[DFT (r2SCAN)] La4BiSe3 in R-3m, rhombohedral: theoretical band gap = 0.00 eV
[hybrid DFT (HSE06)] SrZrF6 in Cmme: theoretical band gap = 8.73 eV
[DFT (r2SCAN)] MnNi2 in I4_1/amd, tetragonal: theoretical band gap = 0.00 eV
[r2SCAN+rVV10] CoSc7Cl12 in R-3, rhombohedral: theoretical band gap = 0.17 eV
[r2SCANh] AgBiO3 in R-3, rhombohedral: theoretical band gap = 0.00 eV [measured: optical gap 0.8 eV (diffuse reflectance)]
[DD-r2SCANH with spin-orbit coupling] Tl3Cu3Ta2S8 in C2, monoclinic: theoretical band gap = 2.69 eV
[hybrid DFT (HSE06)] Ag2CdSiS4 in Pc, monoclinic: theoretical band gap = 2.59 eV [measured: Ag2CdSiS4 (Pmn21): band gap 2.56 eV (powder, diffuse reflectance)]
[r2SCAN+rVV10] Sb3SeS3 in P-1, triclinic: theoretical band gap = 0.00 eV